Computed values

DFT-r2SCAN run on VTa (P-3m1) finished: volume = 16 Å³ per atom
rVV10 run on Ge2Sc2O5 (P-3m1) finished: volume = 13 Å³ per atom
DFT-PBE run on 4H-ZnS (P63mc), -4.5% biaxial strain parallel to (0001) finished: volume = 19 Å³ per atom [expt.: unstrained ZnS (4-layer polytype, P63mc): volume 19.81 Å³/atom (diffraction)]
DFT-PBEsol run on GaAlO3 (Cm), -0.8% biaxial strain in the (100) plane finished: longest distance from O to its first shell of neighbours = 2.070 Å, strain normal to the (100) plane = 0.963 %
DFT-PBEsol run on Ag5AuIn2 (C222), uniaxial [010] strain of -1.6% finished: volume = 18 Å³ per atom
DFT-PBE run on GeBi2Sb2Te7 (P-3m1) finished: calculated band gap = 0.3 eV
HSE06@PBE run on MoSeS (P-3m1), uniaxial [11-20] strain of -0.5% finished: calculated band gap = 1.1 eV [expt.: MoSeS (Janus 1H monolayer, P3m1): optical gap 1.75 eV (monolayer, 77 K, photoluminescence)]
DFT-PBE run on MnFe4Pt2Ni3 (Pm) finished: calculated band gap = 0.0 eV
DFT (LDA) run on Sn3GeSe4, sheet finished: energy of formation = 0.0 eV per atom
HSE06@PBE run on As2Se3 (C2/m), +2% biaxial strain parallel to (100) finished: calculated smallest direct gap = 1.046 eV [expt.: unstrained As2Se3 (phase not stated): smallest direct gap 2.0 eV (single crystal, 300 K, optical absorption)]
DFT-PBE run on tetragonal HfO2, +2% biaxial strain parallel to (001) (remark: doubtful) finished: lowest optical phonon at the zone centre (negative if imaginary) = -74.96 cm⁻¹
rev-vdW-DF2 run on Ge4S2SeTe (Pm) finished: lattice constant a = 4.475 Å, lattice constant b = 3.863 Å, lattice constant c = 10.86 Å, density = 4.962 g/cm³, mean distance to the nearest neighbour = 2.533 Å, β of the conventional cell = 90.02 °